Compound	Symmetry	Method	Remark	Result	lab value
BiTaO4	Pnna	HSE06	-	computed direct band gap 4.50 eV	BiTaO4 (P-1): band gap 2.77 eV (powder, UV-visible diffuse reflectance)
K₂Be₂O₃	R3̄m	HSE06	-	computed direct band gap 3.84 eV	-
BaAl₂Te₄	I422	r²SCAN	-	computed direct band gap 2.12 eV	-
LiSbSe₂	R3̄m	r²SCAN	-	computed direct band gap 0.91 eV	-
tetragonal scheelite bismuth vanadium tetraoxide	-	HSE06	-	computed direct band gap 3.35 eV	-
MgAl₃Te₄I	P3m1	HSE06	-	computed direct band gap 2.13 eV	-
holmium manganite	Pnma	HSE06	4f levels left out	computed direct band gap 2.85 eV	HoMnO3 (P63cm): optical gap 1.35 eV (powder, absorption edge)
Ba2ZnSb2	Ibam	HSE06	-	computed direct band gap 0.99 eV	-
Ga2(CN2)3	R-3c	HSE06	-	computed direct band gap 3.09 eV	-
B₄COCl₆	R3m	HSE06+D3	-	computed direct band gap 5.44 eV; density ρ 1.81 g/cm³; formation energy with respect to competing phases 344 meV/atom	-
Cs2SO4	P-3m1	HSE06	-	computed direct band gap 6.67 eV	-
NaBP₂O₇	P2₁/c	HSE06	-	computed direct band gap 8.13 eV	-
strontium hydride chloride	P4/nmm	HSE06	-	computed direct band gap 5.11 eV; density ρ 3.49 g/cm³; formation energy with respect to competing phases -37 meV/atom	density 3.52 g/cm³ (PbFCl type)
Zn₄SbTe₂Br	I4̄	HSE06	-	computed direct band gap 1.98 eV	-
RbScTe₂	R3̄m	HSE06	-	computed direct band gap 2.27 eV	-
ordered RbCaSb₀.₅As₀.₅	P4mm	HSE06	-	computed direct band gap 2.17 eV	-